Simulation summary

r²SCAN predicts that LiNbIr6 in Fm-3m has an average volume per atom of 14.3 Å³/atom.
r2SCAN+U gives NiVO$_{3}$ in P$\bar{1}$ an average volume per atom of 9.8 Å³/atom.
r²SCAN predicts that Hf2Ni4Cu in C2/m has an average volume per atom of 13.4 Å³/atom.
r²SCAN predicts that HfTeSe in P2/m has an average volume per atom of 29.8 Å³/atom.
r²SCAN gives Au2In3Sn in P-4m2 an average volume per atom of 24.1 Å³/atom.
r2SCAN+rVV10 gives C$_{11}$H$_{9}$BN$_{2}$F$_{4}$ in P1 an average volume per atom of 9.8 Å³/atom.
In experiments on Li3VO4 (Pmn21), the volume is 10.65 Å³/atom (diffraction). r2SCAN+rVV10 predicts that Li$_{3}$VO$_{4}$ in Pmn2$_{1}$ has an average volume per atom of 10.3 Å³/atom.
r²SCAN gives AlB$_{3}$O$_{6}$ in Pnma an average volume per atom of 10.8 Å³/atom.